Within GGA-PBEsol, orthorhombic Cd3Hg2S4Te [#44] ((100) plane strained biaxially by -3%) (remark: doubtful: it relaxed to a cell whose proportions differ from the given one's by over 8%) is found to have a strain energy per atom of 11.87 meV atom⁻¹ and a mean in-plane normal stress in the tension-positive convention of -2.369 GPa. Within PBEsol+U, hexagonal LuNiAs [#194] (remark: doubtful) is found to have a DOS within ~0.2 eV of EF of 0.363 states/eV per atom. W3TiC4 [P-6m2] was studied in r²SCAN, where its cell volume per atom equals 10.5 Å³ per atom. Within HSE, tetragonal TaN [#109] ((001) plane strained biaxially by +0.8%) is found to have a computed min. direct gap of 1.332 eV. Experiment gives CaO (Fm-3m) an electronic permittivity of 3.28 (NaCl type) and a refractive index of 1.837 (at 600 nm). Within r²SCAN+D4, rock-salt CaO [Fm-3m] is found to have an orientationally averaged electronic relative permittivity εr,∞ of 3.525, a long-wavelength index of refraction (isotropic average) of 1.878 and a refractive index difference ne − no of 0.000. As measured, unstrained YSF (hexagonal β, P63/mmc) has a density of 3.97 g/cm³ (X-ray density). orthorhombic YSF [#62] ((001) plane strained biaxially by -1%) was studied in r²SCAN, where its unit-cell edge length a equals 11.33 Å, its b-axis lattice constant equals 3.981 Å, its lattice parameter c equals 5.369 Å, its crystallographic density Dx equals 3.837 g/cc, its average distance from each atom to its closest neighbor equals 2.413 Å and its minimum first-shell distance around S equals 2.705 Å. Within HSE, tetragonal Ga4NAs2Bi [#121] is found to have a computed bandgap energy of 0.37 eV. monoclinic SnPbZn2SeTe3 [#6] was studied in SevenNet-l3i5 (machine-learned potential), where its lowest ω_opt(Γ) (< 0 if imaginary) equals 29.39 cm-1. monoclinic MoNbW2C2 [#6] was studied in SevenNet-0 (machine-learned potential), where its formation energy per atom equals -0.26 eV atom⁻¹. orthorhombic Ta2O5 [#65] (strained +3.6% in shear between [100] and [010]) was studied in r²SCAN, where its lowest ω_opt(Γ) (< 0 if imaginary) equals -29.93 cm-1. orthorhombic Be2PN3 [#36] was studied in HISS, where its computed min. direct gap equals 7.233 eV. orthorhombic Na3AlP2 [#72] was studied in PET-OMAD-S (machine-learned potential), where its formation energy per atom equals -0.50 eV atom⁻¹.